Computed values

1. Cu2MgSnSe4 (space group Pmn21): r2SCAN cell volume per atom 24.0 Å³ per atom
2. HoFeSi3 (space group Cmmm): r2SCAN cell volume per atom 16.5 Å³ per atom
3. CdMg40N32Zn7 (space group Imm2): r²SCANh cell volume per atom 12.2 Å³ per atom
4. GaInO5Sn (space group P2/m): r²SCAN+rVV10 cell volume per atom 12.7 Å³ per atom
5. Au3Sn (space group I4/mmm): r2SCAN cell volume per atom 19.0 Å³ per atom
6. Gd3OTl (space group Pm-3m): r2SCAN cell volume per atom 22.6 Å³ per atom
7. CuLa3S7Sn (space group P63): r2SCAN cell volume per atom 23.7 Å³ per atom
8. Ba2Zn(PO4)2 (space group P21/c): r2SCAN cell volume per atom 15.2 Å³ per atom
9. Li2NiO3 (space group C2/m): r²SCAN+U+rVV10 cell volume per atom 7.8 Å³ per atom
10. Mg2TaN3 (space group Cmc21): r²SCANh cell volume per atom 13.1 Å³ per atom
11. B3Ba3O9Y (space group R-3): r2SCAN cell volume per atom 14.4 Å³ per atom [expt.: B3Ba3O9Y (P63cm): volume 14.03 Å³/atom (diffraction)]
12. HOSc (space group R-3m): vdW-DF3-opt2 cell volume per atom 10.0 Å³ per atom
13. CHf4N3 (space group R-3m): r2SCAN cell volume per atom 11.8 Å³ per atom
14. Bi3O36PdTa12 (space group P1): r2SCAN cell volume per atom 12.9 Å³ per atom
15. AgGa3Pm (space group I-4m2): r²SCAN+rVV10 cell volume per atom 19.3 Å³ per atom
16. tantalum borate (space group I41/amd): r2SCAN cell volume per atom 8.8 Å³ per atom [expt.: volume 8.82 Å³/atom (diffraction)]